At the r2SCAN level, layered hexagonal (held flat) GaN with Mg on 16.7% of the cation sites and Si on 16.7% of the cation sites (clamped to the wurtzite phase's (0001) plane at +2% biaxial strain, one quasi-random Ga32Mg8Si8N48 cell) (remark: not checked against measurements) shows a unit-cell dimension a of 3.235 angstrom and a unit-cell dimension along the c axis of 4.762 angstrom.

At the r2SCAN level, zinc and tin co-doped GaN, rocksalt phase, at 16.7% and 16.7% of the cation sites, respectively (stress-free, one quasi-random Ga32Zn8Sn8N48 cell) (remark: not checked against measurements) shows a unit-cell dimension a of 4.319 angstrom.

At the r2SCAN level, beryllium and hafnium co-doped AlN, rocksalt phase, at 12.5% and 12.5% of the cation sites, respectively (stress-free, one quasi-random Al36Be6Hf6N48 cell) (remark: not checked against measurements) shows a unit-cell dimension a of 4.129 angstrom.

At the PBEsol level, Be/Ge co-substituted wurtzite GaN with cation-site fractions of 16.7% Be and 16.7% Ge (stress-free, one quasi-random Ga32Be8Ge8N48 cell) (remark: not checked against measurements) shows a unit-cell dimension a of 3.117 angstrom and a unit-cell dimension along the c axis of 5.079 angstrom.

According to r2SCAN, polar orthorhombic (Pca21) ZrO2 with Sn on 6.25% of the cation sites ((111) film at -2% biaxial strain, one quasi-random Zr30Sn2O64 cell) (remark: not checked against measurements) has a unit-cell dimension a of 5.245 angstrom, a b lattice parameter of 5.030 angstrom and a unit-cell dimension along the c axis of 5.063 angstrom.

At the r2SCAN level, AlN:Sr,Zr (12.5 and 12.5 cat%, respectively), layered hexagonal structure with the layers fixed flat (stress-free, one quasi-random Al36Sr6Zr6N48 cell) (remark: not checked against measurements) shows a unit-cell dimension a of 3.521 angstrom and a unit-cell dimension along the c axis of 4.317 angstrom.

At the LDA level, rutile TiO<sub>2</sub> with 1 Ti replaced by Ce in a supercell of 16 formula units (stress-free, space group Fmm2, the ideal rutile cell's axes a ≤ b) (remark: not checked against measurements; the rutile cell can't hold a distortion that may lower it; its symmetry isn't settled) shows a length of lattice vector a of 4.573 angstrom, a b-axis lattice constant of 4.573 angstrom, a length of lattice vector c of 2.967 angstrom, a volume per formula unit of 31.02 Å³ and a maximum deviation from 90° of the angles between lattice vectors of 0.4 °.

According to r²SCAN+rVV10, zinc blende GaN co-doped with 25% Mg and 8.33% Mo on the cation sites (stress-free, one quasi-random Ga32Mg12Mo4N48 cell) (remark: not checked against measurements) has a unit-cell dimension a of 4.564 angstrom.

At the LDA level, the perovskite modification of LaLuO<sub>3</sub> ((110) film at 0% biaxial strain, space group P-1, pseudocubic axes a ≤ b) (remark: not checked against measurements) shows a length of lattice vector a of 4.101 angstrom, a b-axis lattice constant of 4.106 angstrom, a length of lattice vector c of 4.104 angstrom, a volume per formula unit of 69.11 Å³, a mean octahedron–anion–octahedron bond angle of 142.6 ° and a maximum deviation from 90° of the angles between lattice vectors of 0.8 °.

Measurements on TaIr (Pmma) find a = 13.661, b = 2.83, c = 4.803 Å (diffraction, on the paper's own axes). At the RPBE level, orthorhombic TaIr in Pmma, #51 (remark: the lattice has imaginary phonons at 295 K in one or more functionals) shows a length of lattice vector a of 13.9215 angstrom, a b lattice parameter of 2.8911 angstrom and a length of lattice vector c of 4.8799 angstrom.

At the r2SCAN level, AlN:Ca,Ti (8.33 and 8.33 cat%, respectively), layered hexagonal structure with the layers fixed flat (clamped to the wurtzite phase's (0001) plane at +2% biaxial strain, one quasi-random Al40Ca4Ti4N48 cell) (remark: not checked against measurements) shows a unit-cell dimension a of 3.248 angstrom and a unit-cell dimension along the c axis of 4.387 angstrom.

According to r2SCAN, zinc blende Al<sub>0.75</sub>Sc<sub>0.25</sub>N co-doped with 4.17% Mg and 4.17% Si on the cation sites (stress-free, one quasi-random Al32Sc12Si2Mg2N48 cell) (remark: not checked against measurements) has a unit-cell dimension a of 4.500 angstrom.